First-principles data

r²SCAN run on In4Sn4Bi3Sb (P-43m), at 1.5 GPa finished: cell volume per atom = 32.1 Å³/atom
GGA-PBEsol run on spinel Ni₂GeO₄, under 5 GPa pressure finished: cell volume per atom = 9.6 Å³/atom
PET-OMAD-S (machine-learned potential) run on Sn₂TiO₄ (P4₂/mbc), under uniaxial strain of +1.5% in the [110] direction finished: cell volume per atom = 15.2 Å³/atom
GGA-PBEsol run on In₂PbMo₂O₈ (R3̄m) finished: cell volume per atom = 16.8 Å³/atom
TM run on Y₆Ga₂O (Fm3̄m) finished: cell volume per atom = 23.4 Å³/atom
GGA-PBEsol run on Li₂MgCl₄ (Cmmm) finished: cell volume per atom = 19.2 Å³/atom
GGA-PBEsol run on Sr₃MoO₆ (C2/m), under uniaxial strain of -0.75% in the [010] direction finished: cell volume per atom = 14.6 Å³/atom
GGA-PBEsol run on CaSi₂ (P4₂/mnm) finished: cell volume per atom = 30.1 Å³/atom [expt.: CaSi2 (P-3m1): volume = 22.25 Å³/atom (diffraction)]
GGA-PBEsol run on Mg₂PbHg₂Te₅ (R3m) finished: cell volume per atom = 36.1 Å³/atom
GGA-PBEsol run on RbRuTe₂ (C2/c), under 1.5 GPa pressure finished: cell volume per atom = 29.7 Å³/atom
MACE-MPA-0 (machine-learned potential) run on Zr₄NO (I4₁md) finished: cell volume per atom = 16.4 Å³/atom
GGA-PBEsol run on HNiOCl (Cm), spins parallel finished: cell volume per atom = 12.5 Å³/atom
rigid-ion Morse (force field) run on CaIrO3-type Al₂O₃ (Cmcm), under 1.5 GPa pressure finished: cell volume per atom = 8.1 Å³/atom [expt.: Al2O3 (R-3c) at ambient pressure: volume = 8.50 Å³/atom (diffraction)]
r²SCAN-L run on Ag2SnSTe2 (P3m1) finished: cell volume per atom = 24.6 Å³/atom
GGA-PBEsol run on TiIr₂Ga (I4/mmm) finished: cell volume per atom = 14.1 Å³/atom
SevenNet-l3i5 (machine-learned potential) run on Ag₁₂AuIn₃ (P4/mmm) finished: cell volume per atom = 18.9 Å³/atom
MACE-MPA-0 (machine-learned potential) run on Cr₃FeCo₄ (I4/mmm) finished: cell volume per atom = 10.9 Å³/atom
MACE-MPA-0 (machine-learned potential) run on Bi₈Te₃ (R3̄m), under biaxial strain of -1% in the (0001) plane finished: cell volume per atom = 36.5 Å³/atom
Buckingham (force field) run on anatase TiO₂ finished: cell volume per atom = 11.3 Å³/atom [expt.: volume = 11.17 Å³/atom (diffraction)]
SevenNet-0 (machine-learned potential) run on Ag2CuF4 (Cmce), -0.5% biaxial strain in the (001) plane (remark: doubtful: it relaxed to a cell whose proportions differ from the given one's by over 8%) finished: cell volume per atom = 16.3 Å³/atom
rev-vdW-DF2 run on AuCl₃ (P2₁/c), under biaxial strain of +0.5% in the (001) plane finished: cell volume per atom = 26.0 Å³/atom [expt.: unstrained AuCl3 (P21/c): volume = 26.81 Å³/atom (diffraction)]
rev-vdW-DF2 run on TeOBr4 (I4/m) finished: cell volume per atom = 26.8 Å³/atom
GGA-PBEsol run on B₂PSb (P3m1) finished: cell volume per atom = 14.6 Å³/atom
PET-MAD-S 1.6 (machine-learned potential) run on Mg₂PbZn₂Te₅ (I4̄m2) finished: cell volume per atom = 33.9 Å³/atom